Computed values

At the DFT (LDA) level, ordered Ge0.5Si0.5O2 [P2/m, No. 10] shows a calculated band gap of 2.8 eV.

At the HSEsol level, an ultrathin sheet of indium monosulfide (InS) shows a calculated smallest direct gap of 2.946 eV.

At the TPSS level, cristobalite-type boron arsenate (ε_biax = -1.5% in the (001) plane) shows a calculated band gap of 4.5 eV.

According to DFT-PBEsol, ordered In0.75Ga0.25Se [I422, No. 97] has a formation energy of -0.4 eV per atom.

Measurements on ZrH (P42/mmc) find a volume of 13.01 Å³/atom (diffraction). At the PET-OMat-S (machine-learned potential) level, gamma-zirconium monohydride [P42/mmc, No. 131] shows a volume of 13 Å³ per atom.

When unstrained SiC (2H, P63mc) is measured, the band gap is 3.3 eV. At the GFN1-xTB (tight binding) level, silicon carbide (SiC) [P3m1, No. 156] (+1.5% equibiaxial strain in (0001), other strain components zero) shows a calculated band gap of 2.2 eV.

At the SevenNet-l3i5 (machine-learned potential) level, HfNbO8Si2 [P2, No. 3] shows a volume of 11 Å³ per atom.

According to PET-OMat-S (machine-learned potential), Cd3Si2Y [P6/mmm, No. 191] has a volume of 22 Å³ per atom.

At the PET-OMAD-S (machine-learned potential) level, Ca6Sb3Br2Cl [P31m] shows a shear modulus (Hill average) of 8.50 GPa, a Young's modulus (Hill average) of 23.31 GPa, an elastic constant C11 of 49.24 GPa, an elastic constant C12 of 19.67 GPa, an elastic constant C13 of 20.35 GPa and an elastic constant C33 of 50.51 GPa.

At the DFT-PBE level, GaSi [I-4m2, No. 119] shows a volume of 17 Å³ per atom.

At the DFT-PBEsol level, ordered Hf0.25Ti0.75O2 [I-42m, No. 121] (cell parameters taken from HfZr3O8) shows a mean distance to the nearest neighbour of 1.944 Å and a mean distance from the Ti site to its 4 nearest neighbours of 1.942 Å.

According to DFT-PBE, ordered GeS0.5Se1.5 [C2, No. 5] (ε_biax = -1% in the (100) plane) has an energy relative to the unstrained cell of 0.309 meV/atom and a mean in-plane stress, positive in tension of -0.143 GPa.